Calculated properties

CaCu2AlS4 (I-42m), Ge_Al, site fraction 1/4 | DFT (PBEsol) | electronic density of states near the Fermi level (within about 0.4 eV): 0.312 states/eV per atom
Cu4GaGe (Imma), Pt substituting for Cu (next to 7 Cu, 4 Ga and 1 Ge), 6.25% Pt | DFT (PBEsol) | electronic density of states near the Fermi level (within about 0.4 eV): 0.248 states/eV per atom
ordered CaAl0.5Ga3.5 (C222) | hybrid DFT (HSE06) | electronic density of states near the Fermi level (within about 0.4 eV): 0.198 states/eV per atom
PdTe2 (P-3m1), Ag substituting for Pd, 1 in 9 | hybrid DFT (HSE06) | electronic density of states near the Fermi level (within about 0.4 eV): 0.390 states/eV per atom
NaTi5Se8 (C2/m), Na_i[0], 28-atom simulation cell | HSE12s | electronic density of states near the Fermi level (within about 0.4 eV): 0.413 states/eV per atom
TaNb4VC3 (P3m1), N_C (next to 3 Nb and 3 V), site fraction 1/12 | DFT (r2SCAN) | electronic density of states near the Fermi level (within about 0.4 eV): 0.404 states/eV per atom
Y6SbP2S3 (C2/m) | rev-vdW-DF2 | electronic density of states near the Fermi level (within about 0.4 eV): 0.319 states/eV per atom
ScNbPd14 (P4/mmm), V_Pd[0] (site 4 of 5), 32-atom simulation cell | OFR2 | electronic density of states near the Fermi level (within about 0.4 eV): 0.979 states/eV per atom
La2RhAu3Zn4 (P-4m2), La_Au[0] (4-fold site), 30-atom simulation cell | DFT (r2SCAN) | electronic density of states near the Fermi level (within about 0.4 eV): 0.582 states/eV per atom
Sc2AgCd (Pmma) | r2SCAN-L | electronic density of states near the Fermi level (within about 0.4 eV): 0.976 states/eV per atom
Y6Al2N (Fm-3m), V_N[0], 36-atom simulation cell | DFT (r2SCAN) | electronic density of states near the Fermi level (within about 0.4 eV): 0.832 states/eV per atom
VNiP (P-62m), As substituting for P (3-fold site), 1 in 9 | MGGAC | electronic density of states near the Fermi level (within about 0.4 eV): 0.846 states/eV per atom
Sc2Hf2Ir3 (R-3m), Ag_Ir (11-fold site), site fraction 1/21 | optB88-vdW | electronic density of states near the Fermi level (within about 0.4 eV): 0.452 states/eV per atom
Mo3NiB3 (Cmcm), Cr substituting for Mo (15-fold site), 1 in 18 | r2SCAN+rVV10 | electronic density of states near the Fermi level (within about 0.4 eV): 0.383 states/eV per atom
TiV2 (Fd-3m), Vac_V[0], 24-atom simulation cell | WC | electronic density of states near the Fermi level (within about 0.4 eV): 1.606 states/eV per atom
Ru3IrCu2Al6 (P4/mmm), V_Ir[0], 48-atom simulation cell | DFT (r2SCAN) | electronic density of states near the Fermi level (within about 0.4 eV): 0.455 states/eV per atom
AgIn4SbSe8 (R3m), V_Se[0] (next to 1 Ag and 3 In), 28-atom simulation cell | DFT (PBEsol) | electronic density of states near the Fermi level (within about 0.4 eV): 0.218 states/eV per atom
Sr2CaPd4In3 (C222) | hybrid DFT (HSE06) | electronic density of states near the Fermi level (within about 0.4 eV): 0.446 states/eV per atom
CaZn (R-3m), Ni_Zn, site fraction 1/14 | hybrid DFT (HSE06) | electronic density of states near the Fermi level (within about 0.4 eV): 0.629 states/eV per atom
rock salt HfN (Fm-3m), Zr_Hf, site fraction 1/27 | DFT (r2SCAN) | electronic density of states near the Fermi level (within about 0.4 eV): 0.280 states/eV per atom
Rh3Bi2S2 (I213), neutral S-on-Rh antisite, 28-atom cell | hybrid DFT (HSE06) | electronic density of states near the Fermi level (within about 0.4 eV): 0.321 states/eV per atom
Co2B (I4/mcm) | MGGAC | electronic density of states near the Fermi level (within about 0.4 eV): 0.582 states/eV per atom | spin polarization near EF: -59.86 % | largest single-site spin moment (m_max): 1.484 μ_B; vs lab value: ordered moment = 0.76 μB (tetragonal I4/mcm, for Co, magnetization)
InSnSb (R3m), Tl_In (site 1 of 2), site fraction 1/8 | rev-vdW-DF2 | electronic density of states near the Fermi level (within about 0.4 eV): 0.415 states/eV per atom
MgCu4Bi (F-43m), Sn_Bi, dopant: Sn, 12.5% | DFT (r2SCAN) | electronic density of states near the Fermi level (within about 0.4 eV): 0.282 states/eV per atom